Computed values

Measurements on LaGaGe (I41md) find a = 4.354, c = 14.581 Å (LaPtSi-type tetragonal, 300 K, powder XRD). r2SCAN gives LaGaGe [I41md] a density of 6.646 g/cm³, a mean distance to the nearest neighbour of 2.707 Å, a lattice constant a of 4.403 Å, a lattice constant c of 14.50 Å and a mean distance from the Ga site to its 3 nearest neighbours of 2.480 Å.
In experiments on CrF3 (R-3c), the density is 3.78 g/cm³ (specific gravity, anhydrous). PBEsol predicts that rhombohedral chromium(III) fluoride [R-3c] (AFM, alternating (10-10) planes) has a density of 3.900 g/cm³ and a mean distance to the nearest neighbour of 1.905 Å.
r2SCAN predicts that tetragonal Ir-Cu-Al compound IrCuAl2 [P4mm] has a density of 9.403 g/cm³, a mean distance to the nearest neighbour of 2.509 Å, a lattice constant a of 3.209 Å, a lattice constant c of 5.313 Å and a mean distance from the Ir site to its 12 nearest neighbours of 2.742 Å.
PBEsol predicts that monoclinic Pb2Hg2Se3Te [Pm] has a density of 7.882 g/cm³, a mean distance to the nearest neighbour of 2.724 Å, a lattice constant a of 7.507 Å, a lattice constant b of 4.352 Å, a lattice constant c of 8.000 Å and a β of the conventional cell of 108.0 °.